Calculated properties

Task: estimate the SG4 result for Ga<sub>3</sub>Nb<sub>4</sub> (P6/mmm, No. 191).
Answer: electronic density of states near the Fermi level (within about 0.2 eV) 0.840 states/eV per atom

Q: What does rev-vdW-DF2 give for germanium monophosphide (GeP) (P-3m1, No. 164)?
A: The V/N is 20.3 A^3/atom.
In the lab, GeP (C2/m) shows a volume of 20.75 Å³/atom (90 K, diffraction).

Task: estimate the PET-OMat-S (machine-learned potential) result for Ag<sub>2</sub>Sc<sub>3</sub> (I4/mmm, No. 139).
Answer: V/N 21.5 A^3/atom

Task: estimate the N12 result for O<sub>3</sub>VZn (R-3, No. 148).
Answer: magnetic moment 0.20 μB per atom

Q: What does r2SCANh give for Ca<sub>4</sub>HfO<sub>8</sub>Pt (P2/m, No. 10)?
A: The strong-absorption onset (α = 10 μm⁻¹) is 4.601 eV, the power reflection coefficient at 589 nm is 12.56 %, the index of refraction at 589 nm is 2.098, the k at 589 nm is 0.000, the index of refraction at 193 nm is 2.075 and the k at 193 nm is 0.897.

Q: What does DFT (PBEsol) give for PrRbSe<sub>2</sub> (R-3m, No. 166) (ε<sub>biax</sub> = +1.6% in the (10-10) plane)?
A: The strain along the (10-10) plane normal is -0.794 %.

Q: What does r2SCAN meta-GGA give for Co2CuAl (P4/mmm) (remark: doubtful: it relaxed to a cell whose proportions differ from the given one's by over 8%)?
A: The V/N is 11.7 A^3/atom.

Task: estimate the rigid-ion Morse (force field) result for Ba3ZrTi2O9 (Amm2) (+1% biaxial strain in the (001) plane).
Answer: strain energy 2.812 meV per atom and mean in-plane stress σ<sub>∥</sub> (positive = tensile) 3.308 GPa

Q: What does r2SCAN meta-GGA give for AsIn<sub>8</sub>P<sub>3</sub>Sb<sub>4</sub> (C2, No. 5)?
A: The V/N is 30.5 A^3/atom.

Task: estimate the PBEsol+D3 result for Hg<sub>2</sub>MgO<sub>4</sub>Zn (Pmm2, No. 25).
Answer: calculated band gap E<sub>g</sub> 0.00 eV

Q: What does HSE06 hybrid DFT give for CdO<sub>5</sub>PtSr<sub>2</sub> (Immm, No. 71) (remark: doubtful: it includes the strain energy of another functional's geometry)?
A: The formation energy is -1.52 eV per atom.

Q: What does DFT (PBEsol) give for HgIn<sub>3</sub>Sr (I4mm, No. 107)?
A: The V/N is 27.2 A^3/atom.

Q: What does HSE06 hybrid DFT give for MoSe<sub>4</sub>Sn (Imm2, No. 44)?
A: The magnetic moment is 0.25 μB per atom.

Q: What does r2SCAN meta-GGA give for C<sub>2</sub>HfN<sub>2</sub>Ti<sub>3</sub> (Pmmm, No. 47) (ε<sub>biax</sub> = +1% in the (001) plane)?
A: The electronic density of states near the Fermi level (within about 0.2 eV) is 0.291 states/eV per atom, the strain energy is 3.770 meV per atom and the mean in-plane stress σ<sub>∥</sub> (positive = tensile) is 5.881 GPa.

Q: What does r2SCAN meta-GGA give for BaGe<sub>2</sub>Mn<sub>2</sub> (I4/mmm, No. 139) (ε<sub>biax</sub> = -2% in the (001) plane)?
A: The magnetic moment is 1.02 μB per atom.

Q: What does DD-r2SCANH give for Ca<sub>5</sub>SrTe<sub>6</sub> (C2/m, No. 12)?
A: The calculated band gap E<sub>g</sub> is 2.78 eV.

Task: estimate the SCAN+rVV10 result for AsCa<sub>2</sub>PPbSn (P4mm, No. 99) (ε<sub>biax</sub> = +1% in the (001) plane).
Answer: electronic density of states near the Fermi level (within about 0.2 eV) 0.238 states/eV per atom

Q: What does HLE17 give for γ-CuTi-type AgTi (+0.8% uniaxial strain parallel to [110])?
A: The electronic density of states near the Fermi level (within about 0.2 eV) is 0.772 states/eV per atom.

Q: What does HSE06+BSE give for HISTi (R3m, No. 160)?
A: The median photon energy of the optical transitions is 3.776 eV.

Q: What does SevenNet-l3i5 (machine-learned potential) give for HfOY<sub>3</sub> (Pm-3m, No. 221)?
A: The formation energy is -1.06 eV per atom.

Task: estimate the GW (G₀W₀@PBE) result for scheelite calcium wolframate (-1.5% uniaxial strain parallel to [001]).
Answer: calculated E<sub>g</sub>^dir 6.037 eV

Task: estimate the DFT (PBEsol) result for Co<sub>2</sub>NiPt<sub>4</sub>Ru (P2/m, No. 10).
Answer: mass density 16.56 g cm⁻³, average distance from each atom to its closest neighbor 2.630 Å, cell length a 4.595 Å, lattice parameter b 2.670 Å, cell parameter along the c axis 8.800 Å and interaxial angle β in the conventional cell 100.7 degrees

Q: What does HSE06 hybrid DFT give for PSU (I4/mmm, No. 139)?
A: The magnetic moment is 0.67 μB per atom.
As measured, PSU (P4/nmm) has a saturation moment per atom of 0.3467 μB (5 K, spontaneous moment from easy-axis magnetisation).

Q: What does PET-MAD-S 1.6+D3(BJ) (machine-learned potential) give for As<sub>4</sub>C<sub>5</sub> (R3c, No. 161)?
A: The formation energy is 1.43 eV per atom.